Computed values

orthorhombic TiAg (space group No. 51), biaxially strained by +2.4% in the (010) plane by HSE03 => calculated band gap 0.00 eV
monoclinic VNb2N3 (space group No. 8), using the TaNb2N3 cell parameters by DFT-PBEsol => density of states within about 0.2 eV of the Fermi level 0.165 states/eV per atom
Cs2BaCd2Se4 (space group C2/m), +3.6% uniaxial strain along [100], other dimensions held by DD-RSH-CAM => calculated smallest direct gap 3.105 eV
tetragonal Cs2CaH2F2 (space group No. 139), at 1 GPa by DFT (r2SCAN) => change in volume -3.733 %
HfCoZn (space group Cmcm), +1.5% uniaxial strain along [100] by r2SCAN+SOC => density of states within about 0.2 eV of the Fermi level 0.501 states/eV per atom, energy relative to the unstrained cell 1.573 meV/atom, uniaxial stress, positive in tension 2.369 GPa
Hf2ZrWN4 (space group P3m1) by r2SCAN+SOC => formation energy -1.36 eV per atom
orthorhombic S (space group No. 67), at 1.5 GPa by HSE06+D3 => longest distance from S to its first shell of neighbours 1.858 Å, change in volume -12.96 %
trigonal GaAlBAs3 (space group No. 156) by SOGGA11 => bulk modulus 87 GPa
tetragonal ScTaO4 (space group No. 119), -2.25% axial strain in the [001] direction by PET-OMAD-S (machine-learned potential) => volume 12.9 Å³ per atom
orthorhombic HfGe (space group No. 62) by DFT (r2SCAN) => volume 18.2 Å³ per atom
ZrTiW (space group Imma) by DFT-PBEsol (remark: without LO-TO splitting) => highest zone-center phonon frequency 320 cm⁻¹
tetragonal Ti2Ru4IrAl3 (space group No. 99) by DFT (r2SCAN) => volume 13.8 Å³ per atom
MgHfRuPt (space group F-43m) by PET-MAD-S 1.6 (machine-learned potential) => lowest optical phonon at the zone centre (negative if imaginary) 145.7 cm⁻¹
IrPdAl4 (space group C2/m) by r2SCAN+SOC => formation energy -0.68 eV per atom
trigonal Ga5B3N6As2 (space group No. 156) by DFT-PBEsol => density of states within about 0.4 eV of the Fermi level 0.071 states/eV per atom
tetragonal Sc2NiZn (space group No. 123) by MACE-MPA-0 (machine-learned potential) => lowest optical phonon at the zone centre (negative if imaginary) 111.5 cm⁻¹
orthorhombic BeZnTe2 (space group No. 31) by DFT (r2SCAN) => formation energy -0.50 eV per atom
orthorhombic LaGaSe2 (space group No. 31) by HISS (remark: without LO-TO splitting) => highest zone-center phonon frequency 247 cm⁻¹
rhombohedral Er2BiTe (space group No. 166) by hybrid DFT (HSE06) => calculated band gap 0.00 eV
orthorhombic Sn4PbS2Se3 (space group No. 44) by PET-OMat-S (machine-learned potential) => formation energy -0.45 eV per atom
akimotoite (MgSiO3) by DFT (r2SCAN) => lowest optical phonon at the zone centre (negative if imaginary) 293.2 cm⁻¹, mean lattice thermal conductivity at 300 K 25.70 W/(m K), lattice thermal conductivity across the c axis at 300 K 28.27 W/(m K), lattice thermal conductivity along the c axis at 300 K 20.56 W/(m K), mean lattice thermal conductivity at 300 K with a single isotope of each element 26.21 W/(m K) [expt.: MgSiO3 (enstatite, Pbca): thermal conductivity = 4.47 W/(m K) (293 K), thermal conductivity = 4.5 W/(m K) (298 K, average of literature measurements, mostly 20-35 C), thermal conductivity = 4.34 W/(m K) (293 K)]
LuZnGa2 (space group P4/mmm) by DFT (r2SCAN) => density 8.954 g/cm³, mean distance to the nearest neighbour 2.913 Å, lattice constant a 4.151 Å, lattice constant c 4.088 Å, mean distance from the Lu site to its 12 nearest neighbours 2.920 Å
tetragonal Sc2PdAu (space group No. 123) by DFT (r2SCAN) => formation energy -0.90 eV per atom
Pb3Hf2O7 (space group I4/mmm) by revPBE0 => calculated smallest direct gap 3.794 eV
trigonal LaScCN2O2 (space group No. 156), using the LaYCN2O2 cell parameters by hybrid DFT (HSE06) => calculated band gap 4.44 eV
monoclinic KRbMg3GeP4 (space group No. 3), -1.2% axial strain in the [001] direction by DFT (LDA) => volume 23.7 Å³ per atom
trigonal Y2Pt3PdAl2 (space group No. 156) by PET-OMAD-S (machine-learned potential) => elastic constant C44 47.87 GPa, Poisson's ratio (Hill average) 0.337, longitudinal speed of sound in a polycrystal 4.222 km/s, transverse speed of sound in a polycrystal 2.095 km/s, elastic Debye temperature 265.8 K
monoclinic SrSbS2Cl (space group No. 12) by DFT-PBEsol => calculated band gap 1.49 eV
tetragonal PbCd4SeTe4 (space group No. 139), using the PbSn4SeTe4 cell parameters by DFT-PBEsol => lowest optical phonon at the zone centre (negative if imaginary) -25.41 cm⁻¹
6H-SiC by DFT-PBEsol => volume 10.3 Å³ per atom [expt.: volume = 10.36 Å³/atom (6-layer polytype, diffraction)]
CaMg7Se8 (space group F-43m) by PET-OMAD-S (machine-learned potential) => shear modulus (Hill average) 8.38 GPa, Young's modulus (Hill average) 23.67 GPa, elastic constant C11 51.23 GPa, elastic constant C12 41.49 GPa, elastic constant C44 12.06 GPa, highest zone-centre vibration of the computed cell 293.5 cm⁻¹
SrPbP (space group P4/nmm) by DFT-PBEsol => density of states within about 0.2 eV of the Fermi level 0.262 states/eV per atom, shear modulus (Hill average) 22.84 GPa, Young's modulus (Hill average) 58.05 GPa, elastic constant C11 70.57 GPa, elastic constant C12 46.41 GPa, elastic constant C13 14.38 GPa